DFT results

Formula	Space group	Case	Functional	Remark	V/N [Å³ per atom]	expt.
Ca3CuN2O	P4/mmm, tetragonal	-	DFT-PBEsol	-	14.5	-
Y2AuCu	Fm-3m	-	SCAN+rVV10	-	21.5	-
PbMn2F6	P-31m, trigonal	spins ferromagnetic	SCAN+rVV10	-	15.1	-
Pd9NiAg2	P4/mmm	-3% biaxial strain in the (001) plane	MACE-MPA-0 (machine-learned potential)	-	15.2	-
Ca3PtCu	P21/m	-	PET-OMAD-S (machine-learned potential)	-	24.4	-
rammelsbergite (NiAs2)	-	+0.75% biaxial strain in the (001) plane	DFT-PBEsol	-	16.2	unstrained NiAs2 (Pnnm): volume 16.29 Å³/atom (diffraction)
Nb6CoPt	Pm-3, cubic	-	PET-OMat-S (machine-learned potential)	-	17.1	-
PdNi3B2	Fmm2, orthorhombic	-2% uniaxial strain along [100]	DFT-PBEsol	-	9.2	-
MnNi5Ga4	P4/mmm, tetragonal	at 5 GPa	DFT-PBEsol	-	11.6	-
KAgPtF6	P312, trigonal	-2% biaxial strain in the (0001) plane	PET-OMat-S (machine-learned potential)	-	18.6	-
Ti3Sn	Pm-3m, cubic	+1.6% biaxial strain in the (001) plane	DFT (r2SCAN)	-	18.0	-
HgB2GeO6	R-3, rhombohedral	-2.25% biaxial strain in the (11-20) plane	DFT (r2SCAN)	-	9.8	-
InSe	I4/mmm, tetragonal	-1% biaxial strain in the (110) plane	DFT (r2SCAN)	-	24.7	-
VCrGaC	P-3m1	-	DFT-PBEsol	-	11.2	-
CO2	Pbcn, orthorhombic	at 2 GPa	HSE06+D3	-	13.1	CO2 (Pa-3) at ambient pressure: volume 14.82 Å³/atom (150 K, diffraction)
Cd2CoPtN	P4/mmm, tetragonal	-	TM	-	14.9	-
SrB2PbS6	R-3, rhombohedral	-	BEEF-vdW	-	25.1	-
MoN	P63/mmc, hexagonal	+2.4% uniaxial strain along [1-100]	hybrid DFT (HSE06)	-	9.9	unstrained MoN (P63mc): volume 10.01 Å³/atom (diffraction)
NbAu	P4/mmm, tetragonal	-	optB88-vdW	-	17.7	-
WC	P4/nmm, tetragonal	-	DFT-PBEsol	-	10.3	WC (P-6m2): volume 10.38 Å³/atom (300 K, diffraction)
B6As5Sb	Pm, monoclinic	-	DFT-PBEsol	-	14.3	-
LuNbO4	P2/c	-	DFT-PBEsol	-	11.7	-
SbNS2Cl6	Immm, orthorhombic	at 8 GPa	PET-OMat-S+D3(BJ) (machine-learned potential)	-	19.8	SbNS2Cl6 (Immm) at ambient pressure: volume 26.22 Å³/atom (diffraction)
CdBi2S4	R-3m, rhombohedral	-	DFT (LDA)	-	22.8	-
Ti2MoC2	P-6m2, hexagonal	-	DFT-PBEsol	-	11.9	-
HoTeH	P-6m2, hexagonal	-	DFT-PBEsol	not the ground state	18.5	-
Pt2NiSi3	R3m, rhombohedral	-	HISS	-	15.0	-
Mg2GdPt9	R-3m, rhombohedral	-	DFT-PBEsol	-	17.3	-
ordered Al0.875Ga0.125P0.25As0.75	Pmm2, orthorhombic	-	PET-MAD-S 1.6 (machine-learned potential)	-	22.3	-
Al7Mn2	C2/m, monoclinic	-	DFT-PBEsol	-	14.0	-
PtO2	Pa-3, cubic	+2.4% biaxial strain in the (111) plane	DFT (r2SCAN)	-	10.3	-
CaPtO3	P6322, hexagonal	-	r2SCAN+D3(BJ)	-	13.6	CaPtO3 (Cmcm): volume 11.40 Å³/atom (diffraction)